[r2SCAN+rVV10] TiNiCuAl (space group P-3m1): ΔHf = -0.4 eV per atom
[r2SCAN+SOC] Au3Zr (space group Pmmn): ΔHf = -0.6 eV per atom
[GGA-PBEsol] Ga4Pd2CaSrSi2 (space group C2): ΔHf = -0.6 eV per atom
[r²SCAN] Li2Ba2SbBi (space group P-6m2): ΔHf = -1.1 eV per atom
[MACE-MPA-0+D3(BJ) (machine-learned potential)] CO2 (space group Pbcn): ΔHf = -1.5 eV per atom
[rMS-RPBEl] Al2AgS4 (space group P-42m): ΔHf = -0.7 eV per atom
[HSE] Sn2GeSi (space group R3m) (remark: doubtful: it includes the strain energy of another functional's geometry): ΔHf = 0.1 eV per atom
[SevenNet-l3i5 (machine-learned potential)] WHfCSi (space group R3m): ΔHf = -0.5 eV per atom
[GGA-PBEsol] SnHf2GeO8 (space group Pmmn): ΔHf = -2.6 eV per atom
[GGA-PBEsol] PbZn2As3 (space group Cm) (remark: doubtful: it relaxed to a cell whose proportions differ from the given one's by over 8%): ΔHf = 0.0 eV per atom
[GGA-PBEsol] Ga2SrTe4 (space group Cccm): ΔHf = -0.7 eV per atom
[HSE] BiCa4Se2Cl (space group I4/mmm): ΔHf = -1.8 eV per atom
[OFR2] NbTa3N5 (space group Cm) (remark: doubtful: it includes the strain energy of another functional's geometry): ΔHf = -1.3 eV per atom
[GGA-PBEsol] Sr2RuZrO6 (space group P4/mmm): ΔHf = -2.6 eV per atom
[SCAN] CdSr2SeO6 (space group Fm-3m): ΔHf = -2.0 eV per atom
[r²SCAN] Cd2Pb2STe3 (space group C2/m): ΔHf = -0.5 eV per atom
[OFR2] Ni2PtCoSi5 (space group P3m1) (remark: doubtful: it includes the strain energy of another functional's geometry): ΔHf = -0.4 eV per atom
[GAM] B2 GaNi: ΔHf = -0.7 eV per atom; vs experiment: formation enthalpy = -89.7 kJ/mol (give or take 0.02, by high-temperature direct synthesis calorimetry)
[PET-OMat-S (machine-learned potential)] FeV2 (space group I4/mmm): ΔHf = -0.2 eV per atom
[GGA-PBEsol] Al2MgB6 (space group P6/mmm): ΔHf = -0.1 eV per atom
[rSCAN] Fe4ReTi (space group F-43m) (remark: doubtful: it includes the strain energy of another functional's geometry): ΔHf = 0.0 eV per atom
[DFT-LDA] Cs2FeF5 (space group P4/mmm) (remark: doubtful: it includes the strain energy of another functional's geometry): ΔHf = -2.9 eV per atom
[r²SCAN] PbSi3C2Ge2 (space group P-4m2): ΔHf = 0.1 eV per atom
[PET-OMat-S (machine-learned potential)] Sn2IrLi (space group Cmcm) (remark: doubtful: it relaxed to a cell whose proportions differ from the given one's by over 8%): ΔHf = -0.3 eV per atom
[GGA-PBEsol] Zn3Pt4Ag (space group I4/mmm): ΔHf = -0.4 eV per atom
[RPA@r2SCAN] MoTaCN (space group P3m1): ΔHf = -0.5 eV per atom
[GGA-PBEsol] Ba2IrZnS6 (space group Fm-3m): ΔHf = -0.9 eV per atom
[PET-OMat-S (machine-learned potential)] Ru2Sr3Se7 (space group I4/mmm): ΔHf = -0.9 eV per atom
[N12] In6ScCa (space group P4/mmm): ΔHf = -0.3 eV per atom
[DFT-LDA] MgPbSn2Se4 (space group P2/m) (remark: doubtful: it includes the strain energy of another functional's geometry): ΔHf = -0.6 eV per atom
[DFT-LDA] K2N2F (space group C2/m) (remark: doubtful: it includes the strain energy of another functional's geometry): ΔHf = -1.3 eV per atom
[PET-OMat-S (machine-learned potential)] Al2RhRu2Ti (space group P4mm): ΔHf = -0.8 eV per atom